First-principles data

ZrTa3C4 (I4/mmm) was studied in r2SCAN+D3(BJ)-ATM, where its density of states within about 0.2 eV of the Fermi level equals 0.281 states/eV per atom. Within DFT-PBEsol, Au1 Cu1 Zn1 Zr1 (F4̄3m, No. 216) is found to have a bulk modulus of 145 GPa. Within DFT-PBEsol, Co1 Pd3 Si8 (Cmmm, No. 65) is found to have a resistivity at 300 K of 20 μΩ cm. As measured, unstrained GaAs (F-43m) has a highest zone-centre phonon of 268.2 cm⁻¹ (far-infrared ellipsometry). Within GFN1-xTB (tight binding), SC16 gallium arsenide (Pa3̄, No. 205) (+0.75% (111) biaxial strain) (remark: without LO-TO splitting) is found to have a highest zone-center phonon frequency of 228 cm⁻¹. L10 PdCu was studied in HISS+SOC, where its density of states within about 0.2 eV of the Fermi level equals 0.176 states/eV per atom and its mean Fermi velocity equals 11.20 10⁵ m/s. Measurements on Ag1 Zn1 (Pm-3m) find a volume of 15.72 Å³/atom (diffraction). Ag1 Zn1 (P4/nmm, No. 129) was studied in rev-vdW-DF2, where its volume equals 16 Å³ per atom. Within hybrid DFT (HSE06), Au2 Rh1 Zn4 (I4/mmm, No. 139) is found to have a theoretical band gap of 0.0 eV. Within HISS, N3 Ti2 Y1 (P3̄m1, No. 164) (using the YHf₂N₃ cell parameters) is found to have a density of states within about 0.2 eV of the Fermi level of 0.305 states/eV per atom. ordered Cs₀.₇₅Rb₁.₂₅S (Pm, No. 6) was studied in DFT (LDA) (remark: doubtful: it includes the strain energy of another functional's geometry), where its formation energy equals -1.1 eV per atom. Within hybrid DFT (HSE06), ordered ZnS₀.₈Te₀.₂ (I4̄m2, No. 119) is found to have a theoretical band gap of 2.0 eV. Al2 In1 P1 Sb2 (P3m1, No. 156) was studied in DFT (r2SCAN), where its formation energy equals -0.3 eV per atom. Within DFT-PBEsol, BaSc2HfO6 (R3) is found to have a bulk modulus of 147 GPa.